First-principles data

CuIn5Se4S4 (P-42m, no. 111), at 300 K by r²SCAN+rVV10 -> phononic part of the thermal conductivity for heat flow along the crystallographic a axis 4.0 W/(m K), phonon thermal conductivity along b 4.0 W/(m K), lattice part of the thermal conductivity along c 2.9 W/(m K)
CuZnW2O8 (P1, no. 1), at 300 K by r2SCAN -> phononic part of the thermal conductivity for heat flow along the crystallographic a axis 3.8 W/(m K), phonon thermal conductivity along b 6.1 W/(m K), lattice part of the thermal conductivity along c 3.0 W/(m K)
CdGeAsP (I212121), at 300 K by r2SCAN -> κph 8.3 W/(m K), κL (isotopically pure) 8.4 W/(m K), phonon thermal conductivity for a grain size of 100 nm 3.2 W/(m K), lattice thermal diffusivity αL 5.2 mm²/s, constant-volume heat capacity 1.60 MJ/(m³ K), heat-capacity-weighted anharmonic linewidth-to-frequency ratio in percent 1.0
Ca2VN3 (C2/c), at 600 K by r2SCAN -> phononic part of the thermal conductivity for heat flow along the crystallographic a axis 2.2 W/(m K), phonon thermal conductivity along b 1.9 W/(m K), lattice part of the thermal conductivity along c 2.1 W/(m K)
MgGa2Se2S2 (R-3m, no. 166), at 600 K by r²SCAN+rVV10 -> κph 6.1 W/(m K), κL (isotopically pure) 6.2 W/(m K), phonon thermal conductivity for a grain size of 100 nm 4.2 W/(m K), lattice thermal diffusivity αL 3.4 mm²/s, constant-volume heat capacity 1.80 MJ/(m³ K), heat-capacity-weighted anharmonic linewidth-to-frequency ratio in percent 2.9
EuZnSbF (P4/nmm, no. 129), at 300 K by r2SCAN -> κph 2.5 W/(m K), κL (isotopically pure) 2.5 W/(m K), phonon thermal conductivity for a grain size of 100 nm 1.9 W/(m K), lattice thermal diffusivity αL 1.3 mm²/s, constant-volume heat capacity 1.87 MJ/(m³ K), heat-capacity-weighted anharmonic linewidth-to-frequency ratio in percent 2.9
CrB-type ScSi (Cmcm), at 600 K by r2SCAN (remark: metallic, and in good metals electrons carry most of the heat; by r2SCAN, their part is 41 W/(m K) at 300 K; the lattice part leaves out scattering by electrons, so may be too high) -> κph 14 W/(m K), κL (isotopically pure) 14 W/(m K), phonon thermal conductivity for a grain size of 100 nm 10 W/(m K), lattice thermal diffusivity αL 6.1 mm²/s, constant-volume heat capacity 2.21 MJ/(m³ K), heat-capacity-weighted anharmonic linewidth-to-frequency ratio in percent 1.0
SrMnPtO6 (P312, no. 149), at 300 K by r2SCAN -> phononic part of the thermal conductivity for heat flow along the crystallographic a axis 7.5 W/(m K), phonon thermal conductivity along b 7.5 W/(m K), lattice part of the thermal conductivity along c 3.4 W/(m K)
Mn2CrVSe6 (R3, no. 146), at 300 K by r2SCAN (remark: metallic, and in good metals electrons carry most of the heat; the lattice part leaves out scattering by electrons, so may be too high) -> phononic part of the thermal conductivity for heat flow along the crystallographic a axis 4.3 W/(m K), phonon thermal conductivity along b 4.3 W/(m K), lattice part of the thermal conductivity along c 5.8 W/(m K)
Zn2InGaO5 (P63/mmc, no. 194), at 600 K by r2SCAN -> phononic part of the thermal conductivity for heat flow along the crystallographic a axis 12 W/(m K), phonon thermal conductivity along b 12 W/(m K), lattice part of the thermal conductivity along c 7.0 W/(m K)
Ta3Al2C (P4132, no. 213), at 600 K by r2SCAN (remark: metallic, and in good metals electrons carry most of the heat; by r2SCAN, their part is 10 W/(m K) at 300 K; the lattice part leaves out scattering by electrons, so may be too high) -> κph 5.6 W/(m K), κL (isotopically pure) 5.6 W/(m K), phonon thermal conductivity for a grain size of 100 nm 3.4 W/(m K), lattice thermal diffusivity αL 2.1 mm²/s, constant-volume heat capacity 2.69 MJ/(m³ K), heat-capacity-weighted anharmonic linewidth-to-frequency ratio in percent 1.6
In2SnTe (I-42d, no. 122), at 600 K by r²SCAN+rVV10 -> κph 1.7 W/(m K), κL (isotopically pure) 1.7 W/(m K), phonon thermal conductivity for a grain size of 100 nm 1.1 W/(m K), lattice thermal diffusivity αL 1.5 mm²/s, constant-volume heat capacity 1.15 MJ/(m³ K), heat-capacity-weighted anharmonic linewidth-to-frequency ratio in percent 5.0
HfNI (R-3m), at 600 K by r²SCAN+rVV10 -> κph 6.1 W/(m K), κL (isotopically pure) 6.1 W/(m K), phonon thermal conductivity for a grain size of 100 nm 4.4 W/(m K), lattice thermal diffusivity αL 3.2 mm²/s, constant-volume heat capacity 1.91 MJ/(m³ K), heat-capacity-weighted anharmonic linewidth-to-frequency ratio in percent 2.0
thorite (ThSiO4), at 300 K by r2SCAN -> κph 15 W/(m K), κL (isotopically pure) 15 W/(m K), phonon thermal conductivity for a grain size of 100 nm 8.2 W/(m K), lattice thermal diffusivity αL 7.1 mm²/s, constant-volume heat capacity 2.16 MJ/(m³ K), heat-capacity-weighted anharmonic linewidth-to-frequency ratio in percent 0.93
half-Heusler GdPdBi, at 600 K by r²SCAN+rVV10 -> κph 3.1 W/(m K), κL (isotopically pure) 3.1 W/(m K), phonon thermal conductivity for a grain size of 100 nm 2.3 W/(m K), lattice thermal diffusivity αL 1.9 mm²/s, constant-volume heat capacity 1.65 MJ/(m³ K), heat-capacity-weighted anharmonic linewidth-to-frequency ratio in percent 1.9
BiSiF7 (P21, no. 4), at 300 K by r2SCAN -> κph 1.1 W/(m K), κL (isotopically pure) 1.1 W/(m K), phonon thermal conductivity for a grain size of 100 nm 1.0 W/(m K), lattice thermal diffusivity αL 0.46 mm²/s, constant-volume heat capacity 2.48 MJ/(m³ K), heat-capacity-weighted anharmonic linewidth-to-frequency ratio in percent 4.5
GaCrS3 (Pnma, no. 62), at 300 K by r2SCAN -> κph 18 W/(m K), κL (isotopically pure) 18 W/(m K), phonon thermal conductivity for a grain size of 100 nm 8.1 W/(m K), lattice thermal diffusivity αL 10 mm²/s, constant-volume heat capacity 1.75 MJ/(m³ K), heat-capacity-weighted anharmonic linewidth-to-frequency ratio in percent 0.55
Rh (Fm-3m, no. 225), at 600 K by r2SCAN (remark: metallic, and in good metals electrons carry most of the heat; by r2SCAN, their part is 160 W/(m K) at 300 K; the lattice part leaves out scattering by electrons, so may be too high) -> κph 18 W/(m K), κL (isotopically pure) 18 W/(m K), phonon thermal conductivity for a grain size of 100 nm 14 W/(m K), lattice thermal diffusivity αL 5.9 mm²/s, constant-volume heat capacity 2.97 MJ/(m³ K), heat-capacity-weighted anharmonic linewidth-to-frequency ratio in percent 0.92
CuPdTeO6 (C2/c, no. 15), at 300 K by r2SCAN -> κph 11 W/(m K), κL (isotopically pure) 11 W/(m K), phonon thermal conductivity for a grain size of 100 nm 7.0 W/(m K), lattice thermal diffusivity αL 4.1 mm²/s, constant-volume heat capacity 2.72 MJ/(m³ K), heat-capacity-weighted anharmonic linewidth-to-frequency ratio in percent 0.93
CdAl2SeS3 (P1, no. 1), at 600 K by r2SCAN -> phononic part of the thermal conductivity for heat flow along the crystallographic a axis 2.9 W/(m K), phonon thermal conductivity along b 2.8 W/(m K), lattice part of the thermal conductivity along c 3.1 W/(m K)
beta-CdP2 (P43212), at 300 K by r2SCAN -> κph 8.3 W/(m K), κL (isotopically pure) 8.5 W/(m K), phonon thermal conductivity for a grain size of 100 nm 2.6 W/(m K), lattice thermal diffusivity αL 5.3 mm²/s, constant-volume heat capacity 1.56 MJ/(m³ K), heat-capacity-weighted anharmonic linewidth-to-frequency ratio in percent 1.1; vs experimental value: thermal conductivity 15 W/(m K) (single crystal, 300 K)
CaZn2Ti2O7 (Imm2, no. 44), at 300 K by r2SCAN -> κph 5.6 W/(m K), κL (isotopically pure) 5.6 W/(m K), phonon thermal conductivity for a grain size of 100 nm 4.3 W/(m K), lattice thermal diffusivity αL 2.1 mm²/s, constant-volume heat capacity 2.71 MJ/(m³ K), heat-capacity-weighted anharmonic linewidth-to-frequency ratio in percent 2.6
Ca2Cr3O8 (P-1), at 300 K by r²SCAN+U -> phononic part of the thermal conductivity for heat flow along the crystallographic a axis 11 W/(m K), phonon thermal conductivity along b 10 W/(m K), lattice part of the thermal conductivity along c 9.0 W/(m K)
SiTeS (P21/c), at 300 K by r²SCAN+rVV10 -> phononic part of the thermal conductivity for heat flow along the crystallographic a axis 1.0 W/(m K), phonon thermal conductivity along b 1.7 W/(m K), lattice part of the thermal conductivity along c 3.2 W/(m K)
AlTaO4 (C2/m, no. 12), at 300 K by r2SCAN -> κph 18 W/(m K), κL (isotopically pure) 18 W/(m K), phonon thermal conductivity for a grain size of 100 nm 8.4 W/(m K), lattice thermal diffusivity αL 7.2 mm²/s, constant-volume heat capacity 2.47 MJ/(m³ K), heat-capacity-weighted anharmonic linewidth-to-frequency ratio in percent 1.3; vs experimental value: thermal conductivity 3.9 W/(m K) (polycrystal, 94.5% dense, 298 K, laser flash with DSC heat capacity)
I-Cu2MoS4 (I-42m, no. 121), at 600 K by r²SCAN+rVV10 -> phononic part of the thermal conductivity for heat flow along the crystallographic a axis 4.4 W/(m K), phonon thermal conductivity along b 4.4 W/(m K), lattice part of the thermal conductivity along c 0.86 W/(m K)
Nd3NiGaS7 (P63, no. 173), at 600 K by r2SCAN -> phononic part of the thermal conductivity for heat flow along the crystallographic a axis 0.78 W/(m K), phonon thermal conductivity along b 0.78 W/(m K), lattice part of the thermal conductivity along c 1.3 W/(m K)
Cu2MgSiTe4 (I-42m, no. 121), at 600 K by r²SCAN+rVV10 -> κph 2.6 W/(m K), κL (isotopically pure) 2.7 W/(m K), phonon thermal conductivity for a grain size of 100 nm 1.6 W/(m K), lattice thermal diffusivity αL 1.8 mm²/s, constant-volume heat capacity 1.49 MJ/(m³ K), heat-capacity-weighted anharmonic linewidth-to-frequency ratio in percent 3.8
BaAs2O6 (P-31m, no. 162), at 300 K by r2SCAN -> κph 11 W/(m K), κL (isotopically pure) 11 W/(m K), phonon thermal conductivity for a grain size of 100 nm 8.0 W/(m K), lattice thermal diffusivity αL 5.1 mm²/s, constant-volume heat capacity 2.17 MJ/(m³ K), heat-capacity-weighted anharmonic linewidth-to-frequency ratio in percent 1.0
SrCr2SnO6 (R3, no. 146), at 300 K by r²SCAN+U -> phononic part of the thermal conductivity for heat flow along the crystallographic a axis 12 W/(m K), phonon thermal conductivity along b 12 W/(m K), lattice part of the thermal conductivity along c 10 W/(m K)
SrNi2(PO4)2 (P-1, no. 2), at 300 K by r²SCAN+U -> κph 2.4 W/(m K), κL (isotopically pure) 2.4 W/(m K), phonon thermal conductivity for a grain size of 100 nm 1.8 W/(m K), lattice thermal diffusivity αL 0.97 mm²/s, constant-volume heat capacity 2.45 MJ/(m³ K), heat-capacity-weighted anharmonic linewidth-to-frequency ratio in percent 3.2
Cs2SeCl6 (Fm-3m, no. 225), at 300 K by r²SCAN+rVV10 -> κph 0.87 W/(m K), κL (isotopically pure) 0.90 W/(m K), phonon thermal conductivity for a grain size of 100 nm 0.74 W/(m K), lattice thermal diffusivity αL 0.65 mm²/s, constant-volume heat capacity 1.34 MJ/(m³ K), heat-capacity-weighted anharmonic linewidth-to-frequency ratio in percent 4.8